DFT results

[MACE-MPA-0 (machine-learned potential)] Ta3SiGe4 (P-43m) (remark: without LO-TO splitting): highest phonon wavenumber at q = 0 (without LO–TO splitting) = 219 1/cm
[PET-OMat-S (machine-learned potential)] PtNiTe2 (P-3m1) (remark: without LO-TO splitting): highest phonon wavenumber at q = 0 (without LO–TO splitting) = 186 1/cm
[DFT (r2SCAN)] Ti₂InC MAX phase, at 12 GPa (remark: without LO-TO splitting): highest phonon wavenumber at q = 0 (without LO–TO splitting) = 682 1/cm
[DFT (LDA)] ZrS₂, atomically thin sheet, +1.5% uniaxial strain along the shortest lattice vector, other dimensions fixed (remark: without LO-TO splitting): highest phonon wavenumber at q = 0 (without LO–TO splitting) = 340 1/cm
[DFT (r2SCAN)] NaLuS₂ (R3̄m), [11̄00]–[112̄0] shear strain: +2.4% (remark: without LO-TO splitting): highest phonon wavenumber at q = 0 (without LO–TO splitting) = 290 1/cm
[MACE-MPA-0 (machine-learned potential)] HfZrTi₂Si₄ (Pm) (remark: without LO-TO splitting): highest phonon wavenumber at q = 0 (without LO–TO splitting) = 384 1/cm
[DFT (PBE)] WRu (P6̄m2) (remark: without LO-TO splitting): highest phonon wavenumber at q = 0 (without LO–TO splitting) = 159 1/cm
[PET-MAD-S 1.6 (machine-learned potential)] CuTe (F4̄3m) (remark: without LO-TO splitting): highest phonon wavenumber at q = 0 (without LO–TO splitting) = 191 1/cm
[DFT (PBE)] SnSi3 (P-4m2), +1% biaxial strain in the (110) plane (remark: without LO-TO splitting): highest phonon wavenumber at q = 0 (without LO–TO splitting) = 437 1/cm
[SevenNet-0 (machine-learned potential)] CaPd₅ (P6/mmm), (0001) in-plane biaxial strain of +0.8% (remark: without LO-TO splitting): highest phonon wavenumber at q = 0 (without LO–TO splitting) = 242 1/cm
[PBE+D3(BJ)] WS₂ (P6₃/mmc), (0001) in-plane biaxial strain of +2.4% (remark: without LO-TO splitting): highest phonon wavenumber at q = 0 (without LO–TO splitting) = 427 1/cm [expt.: unstrained WS2 (P63/mmc): highest zone-centre phonon 438.3 cm⁻¹ (powder, 300 K, infrared reflectance)]
[PET-OMAD-S+D3(BJ) (machine-learned potential)] Mg₃BiPAs₂ (P6̄m2), at 0.5 GPa (remark: without LO-TO splitting): highest phonon wavenumber at q = 0 (without LO–TO splitting) = 430 1/cm
[DFT (PBEsol)] Al₅PAs₃Sb (R3m) (remark: without LO-TO splitting): highest phonon wavenumber at q = 0 (without LO–TO splitting) = 427 1/cm
[DFT (PBEsol)] alpha-LiH₂N, ε_biax = -4.5% in the (110) plane, all other strains zero (remark: without LO-TO splitting): highest phonon wavenumber at q = 0 (without LO–TO splitting) = 3409 1/cm [expt.: unstrained LiH2N (I-4): highest zone-centre phonon 3310 cm⁻¹ (powder, FT-IR transmission)]
[PET-OMAD-S (machine-learned potential)] In₄TeSe₂S (Fmm2) (remark: without LO-TO splitting): highest phonon wavenumber at q = 0 (without LO–TO splitting) = 283 1/cm
[DFT (PBEsol)] tetragonal BaTiO₃, at 2 GPa (remark: without LO-TO splitting): highest phonon wavenumber at q = 0 (without LO–TO splitting) = 507 1/cm [expt.: BaTiO3 (P4mm) at ambient pressure: highest zone-centre phonon 515 cm⁻¹ (single crystal, Raman)]
[MACE-MPA-0+D3(BJ) (machine-learned potential)] Hf3GeO8 (Cmmm) (remark: without LO-TO splitting): highest phonon wavenumber at q = 0 (without LO–TO splitting) = 778 1/cm
[GFN1-xTB (tight binding)] SiGe₉ (Imm2) (remark: without LO-TO splitting): highest phonon wavenumber at q = 0 (without LO–TO splitting) = 308 1/cm
[DFT (PBEsol)] Mg3CdO4 (Pm-3m), -1% biaxial strain in the (110) plane (remark: without LO-TO splitting): highest phonon wavenumber at q = 0 (without LO–TO splitting) = 594 1/cm
[PBE+D3(BJ)] W3MoS8 (P-6m2), -2.25% biaxial strain in the (0001) plane (remark: without LO-TO splitting): highest phonon wavenumber at q = 0 (without LO–TO splitting) = 476 1/cm
[PET-MAD-S 1.6 (machine-learned potential)] rock-salt InAs (remark: without LO-TO splitting): highest phonon wavenumber at q = 0 (without LO–TO splitting) = 105 1/cm [expt.: InAs (F-43m): highest zone-centre phonon 215 cm⁻¹ (polycrystal, far-infrared reflectivity)]
[MACE-MPA-0 (machine-learned potential)] TiWSi4 (Cmmm) (remark: without LO-TO splitting): highest phonon wavenumber at q = 0 (without LO–TO splitting) = 398 1/cm
[DFT (PBEsol)] InAl₃P₂As₂ (Pmm2), ε_biax = +3% in the (010) plane, all other strains zero (remark: without LO-TO splitting): highest phonon wavenumber at q = 0 (without LO–TO splitting) = 403 1/cm
[PET-OMAD-S (machine-learned potential)] In₂PAs (P4̄m2), at 2 GPa (remark: without LO-TO splitting): highest phonon wavenumber at q = 0 (without LO–TO splitting) = 311 1/cm